Computed values

With r²SCAN, we obtain for AgSbTe2 (#65) a bulk modulus B of 54 GPa. When AgSbTe2 (rocksalt (B1), disordered Ag/Sb, Fm-3m) is measured, the bulk modulus is 45 GPa (powder, 300 K, high-pressure X-ray diffraction).
Calculations on Ba3ScFe2O9 (#164) with CHGNet 0.3.0 (machine-learned potential) yield a bulk modulus B of 102 GPa.
Calculations on Ta4Os2NiPdSn4 (#82) with HSEsol (remark: doubtful) yield a directionally averaged hole effective mass (harmonic mean) of 0.739 m₀.
Calculations on Mg4NiRhRu2Sb4 (#23) with PET-OMat-S (machine-learned potential) yield a Voigt–Reuss–Hill shear modulus of 34.82 GPa, a Young's modulus (Voigt–Reuss–Hill average) of 91.63 GPa, a Poisson's ratio νH in the Hill approximation of 0.316, a polycrystalline longitudinal sound velocity of 4.392 km s⁻¹, a vt (polycrystal) of 2.279 km s⁻¹ and a Debye temperature derived from elastic moduli of 281.8 K.
Calculations on Ca4Cu4TeSSe4 (#2) with r²SCAN yield a formation energy of -1.26 eV/atom.
With r²SCAN+rVV10, we obtain for ordered GeSe0.25Te0.75 (#26) (+3% biaxial strain in the (001) plane) a cell volume per atom of 27.9 Å³/atom.
Calculations on Cs2LiCrH6 (P-3m1) (spins alternating (0001) planes) with vdW-DF2 yield a maximum local spin moment of 2.667 Bohr magnetons.
Calculations on KBe4As2P (R-3m) (on the lattice of RbBe4As2P) with TM (remark: doubtful: the gap is so narrow that the bands may be crossed or inverted) yield a calculated VBM–CBM gap of 0.02 eV.